First-principles data

CuBSe2 in P3m1 | DFT (PBEsol) | DOS within ~0.2 eV of E_F 0.263 states/eV per atom | Fermi velocity averaged over the Fermi surface 3.604 10⁵ m/s
tetragonal ordered Ba0.5Sr0.5HfO3 in P4/mmm, #123, -1% uniaxial strain along [110] | DFT (PBEsol) | harmonic mean of the directional hole effective masses 1.184 m_0 | ΔE vs. the undeformed cell 1.152 meV atom⁻¹ | σ (uniaxial, tension positive) -2.625 GPa
ScAlO3 in R3, R3 order with 50% unlike pairs | MACE-MPA-0 (machine-learned potential) | configurational energy relative to the ordered R32 structure containing 75% unlike pairs -7.863 meV atom⁻¹
trigonal GaAl2Sb3 in P3m1, #156 | PET-OMat-S (machine-learned potential) | lowest optical phonon frequency at Γ (imaginary shown as negative) 43.93 cm^-1
RbKCl2 in P4/mmm, +1.5% uniaxial strain along [100], other dimensions held | PW91 | ΔE vs. the undeformed cell 0.636 meV atom⁻¹ | σ (uniaxial, tension positive) 0.376 GPa
GeSb2SeTe3, sheet, +1% biaxial strain in its plane | PET-OMat-S (machine-learned potential) | ΔE vs. the undeformed cell 0.845 meV atom⁻¹ | mean normal membrane stress (tension positive) 0.623 N/m
tetragonal Sb2Se8I in I422, #97 | TPSS | DOS within ~0.4 eV of E_F 0.391 states/eV per atom
Hf2Ti2VN5 in I4/mmm, +2% biaxial strain in the (001) plane, other dimensions held | DFT (PBEsol) | nearest-neighbor distance averaged over all atoms 2.080 angstrom | shortest bond length from Ti to its first coordination sphere 1.983 angstrom | maximum distance from Ti to its first-shell neighbors 2.269 angstrom
monoclinic ordered In0.5Al1.5O3 in Pm, #6 | GW (G0W0 from PBE) | calculated minimum direct band gap 4.407 eV
ScNiAs in F-43m | DFT (PBEsol) | lowest optical phonon frequency at Γ (imaginary shown as negative) 216.5 cm^-1 | average high-frequency dielectric constant 17.42 | zero-frequency electronic refractive index (directional average) 4.174 | birefringence Δn (n_e − n_o) 0.000
Bi5SbTe9, sheet | optB88-vdW | E_vac − E_CBM 4.63 eV
trigonal Pb3S2Te in P-3m1, #164 | DFT (PBE) (remark: without LO-TO splitting) | ω_max(Γ) 212 cm^-1
cubic LaAlO3 in Pm-3m, +2% biaxial strain in the (001) plane | DFT (PBE) | density 6.251 g cm⁻³ | nearest-neighbor distance averaged over all atoms 2.070 angstrom | shortest bond length from Al to its first coordination sphere 1.879 angstrom | maximum distance from Al to its first-shell neighbors 1.944 angstrom | ε_zz (z normal to the (001) plane) -1.426 % [experimental value: unstrained LaAlO3 (rhombohedral perovskite, R-3c): density = 6.51 g/cm³]
NaAg3I4 in P-43m, -0.75% biaxial strain in the (001) plane | GFN1-xTB (tight binding) | harmonic mean of the directional hole effective masses 0.725 m_0 | ΔE vs. the undeformed cell 0.308 meV atom⁻¹ | mean in-plane stress σ_∥ (positive = tensile) -0.173 GPa
B2 AlRu in Pm-3m | PET-MAD-S 1.6 (machine-learned potential) | volume 13.2 A^3/atom [experimental value: volume = 13.39 Å³/atom (diffraction)]
monoclinic Ti3Ni3Al2 in Pm, #6, -1% uniaxial strain along [001] | DFT (PBEsol) | maximum distance from Ti to its first-shell neighbors 3.113 angstrom | average strain perpendicular to the loading direction 0.279 %
ScSn2NbO6 in P4/mmm | DFT (PBEsol) (remark: doubtful) | average electron effective mass 0.42 m_0
GeSe, nanosheet, +2.4% uniaxial strain along a shortest lattice vector | PET-OMAD-S (machine-learned potential) | lowest optical phonon frequency at Γ (imaginary shown as negative) 70.19 cm^-1
cubic KMoTl2F6 in Fm-3m, #225 | DFT (PBE) | a-axis lattice constant 9.199 angstrom | density 5.613 g cm⁻³ | nearest-neighbor distance averaged over all atoms 2.351 angstrom [experimental value: a = 8.98 Å (elpasolite, powder diffraction), density = 6 g/cm³ (elpasolite, powder)]
tetragonal Li3PS4 in I-42m, #121 | RPBE+D3 (remark: doubtful) | average electron effective mass 1.22 m_0
cubic Ni4N in P-43m, #215 | LAK | DOS within ~0.2 eV of E_F 0.833 states/eV per atom
TiNiSi2 in P4/mmm, -2% biaxial strain in the (001) plane | DFT (PBEsol) | volume 12.2 A^3/atom
rhombohedral NaSn2As2 in R-3m, #166, -1.2% uniaxial strain along [1-100] | PW91 | volume 27.1 A^3/atom [experimental value: unstrained NaSn2As2 (R-3m): volume = 25.55 Å³/atom (diffraction)]
KLaSn2O6 in P4/mmm | DFT (PBE) (remark: doubtful: it includes the strain energy of another functional's geometry) | ΔE_f -2.10 eV atom⁻¹